First-principles data

## rutile-type IrO2
PET-MAD-S 1.6 (machine-learned potential) results
volume: 11 Å³/atom
experiment: volume 10.68 Å³/atom (diffraction)

## Co1 Mg1 O2 (space group Cm)
PET-OMat-S (machine-learned potential) results
volume: 12 Å³/atom